Calculations on La5Ru19As12 (P-62m) with r2SCAN meta-GGA yield a theoretical density of 9.66 g cm⁻³, a signed distance to the hull of all other phases (positive above) of 51 meV atom⁻¹, a cohesion energy of 5.42 eV/atom and an electronic density of states at the Fermi level N(EF) of 0.58 per eV per atom.
With HSE06 with spin-orbit coupling where it matters, averaged at 300 K, over all directions, we obtain for DyWB4 (Pbam) (remark: without spin-orbit coupling) a ⟨mh*⟩ (HSE06) of 0.37 mₑ.
Calculations on SiS2 (P21/c) with HSE06 hybrid DFT yield a computed bandgap energy of 4.1 eV.
Calculations on CaMg2Ga4 (C2/c) with r2SCAN meta-GGA yield a magnetization M of 0.0 Bohr magnetons per atom.
With r2SCAN meta-GGA, we obtain for SrCdGa3(100) surface (I-4m2) a vacuum work function of 3.7 eV.
Calculations on B6P (R-3m) with HSE06 with spin-orbit coupling where it matters, averaged at 300 K, over all directions yield a ⟨mh*⟩ (HSE06) of 0.57 mₑ.
Calculations on Co(SCN)2 (C2/m) with r²SCAN+U yield a rigidity modulus of 11 GPa and a Young modulus of 28 GPa.
Calculations on Fe3Al2Ge(10-10) surface (P-3m1) (non-spin-polarized) with r²SCAN+rVV10 yield a surface energy σ of 2.9 J/m².
Calculations on Lu2CoAl3 (P63/mmc) with r2SCAN meta-GGA yield a spin polarization of the current (negative for minority spin) of 0.00 %, a smallest principal value of the plasma frequency tensor of 2.36 eV, a largest principal plasma frequency of 2.43 eV, a ρλ of 28.3 10⁻¹⁶ Ω m², a ρλ along the best axis of 27.7 10⁻¹⁶ Ω m² and a resistivity scaling figure of merit ρ0 × λ (worst axis) of 29.4 10⁻¹⁶ Ω m².
With a hybrid's calculation of manganese's light (HSE06 ΔSCF on r²SCAN+U's structure, scaled to measurement), we obtain for ordered MgSe0.5S0.5 (R-3m) an Eem(Mn²⁺) of 1.893 eV.
Calculations on Zr6ZnGa (Fm-3m) with r2SCAN meta-GGA yield a theoretical density of 6.92 g cm⁻³, a signed distance to the hull of all other phases (positive above) of 27 meV atom⁻¹, a cohesion energy of 5.06 eV/atom and an electronic density of states at the Fermi level N(EF) of 0.91 per eV per atom.
Calculations on lautite (CuAsS) (Pnma) with the RPA on formation and cohesion (on r²SCAN's orbitals) yield a cohesive energy in the random-phase approximation of 3.18 eV/atom.
Calculations on KPdSn2 (Cmcm) with r2SCAN meta-GGA yield a rigidity modulus of 17 GPa and a Young modulus of 44 GPa.
Calculations on a dilute In solute in Y3Ge5 (Fdd2) with r2SCAN meta-GGA yield an In solution energy E_sol of 0.52 eV, an enthalpy of dissolution per In atom at saturation of 0.54 eV and a volume change per In solute atom of 7.3 Å³.
Calculations on AgBiS2(10-14) surface (R-3m) with the study of adsorption in HSE06 (starting from r²SCAN+D4's structures) yield an adsorption energy E_ads of CO calculated with the HSE06 hybrid functional of -0.20 eV.
With r2SCAN meta-GGA, we obtain for Sc2CuSe (Cmcm) a rigidity modulus of 46 GPa and a Young modulus of 118 GPa.